* GeSi3 in R3m, rhombohedral, at a pressure of 4 GPa: SCAN (remark: without LO-TO splitting) highest zone-center phonon 527 cm⁻¹; vs observed: Si0.75Ge0.25 (diamond-type random alloy, Fd-3m): highest zone-centre phonon 502 cm⁻¹ (film, 300 K, Raman scattering)
* δ-NV: DFT (PBE) bulk modulus 313 GPa; vs observed: NV (Fm-3m): bulk modulus 267.7 GPa (film, from elastic constants measured by line-focus acoustic microscopy)
* HfN4Ti2Zr in Pmm2, orthorhombic: PW91 density of states within about 0.2 eV of the Fermi level 0.276 states/eV per atom
* AgCuCl2 in R3m, at 6 GPa: DFT (PBE) change in volume -13.93 %
* C3GeTa4 in P-43m, cubic: DFT (PBE) formation energy 0.10 eV per atom
* CN8Si5 in I-4, tetragonal: GFN1-xTB (tight binding) volume 9.5 Å³ per atom
* MoN2Ru in P-6m2, hexagonal: PET-OMat-S (machine-learned potential) volume 10.4 Å³ per atom
* Al2BiLa3O9 in P4/mmm, tetragonal: DFT (PBE) (remark: doubtful: it includes the strain energy of another functional's geometry) formation energy -2.48 eV per atom
* CoCuHf4 in C2/m, monoclinic, +1.5% strain along [010], no Poisson relaxation: DFT (PBE) magnetic moment 0.12 μB per atom
* Mo2S3Te in P3m1, trigonal: DFT (PBE) calculated smallest direct gap 0.986 eV
* In2Ga3As5 in C2: SevenNet-l3i5 (machine-learned potential) lowest optical phonon at the zone centre (negative if imaginary) 67.94 cm⁻¹
* In2LiRh in Fm-3m, cubic: DFT (PBEsol) volume 16.6 Å³ per atom
* As3In4P in R3m, rhombohedral, at a pressure of 2 GPa: DFT (PBEsol) change in volume -3.135 %
* N3NbTaTi in P3m1, trigonal, at a pressure of 20 GPa: WC density of states within about 0.2 eV of the Fermi level 0.384 states/eV per atom
* HfN3Nb2 in I4/mmm, tetragonal: DFT-LDA density of states within about 0.2 eV of the Fermi level 0.310 states/eV per atom
* PtS2 in P-3m1, trigonal: GFN1-xTB (tight binding) lowest optical phonon at the zone centre (negative if imaginary) -237.6 cm⁻¹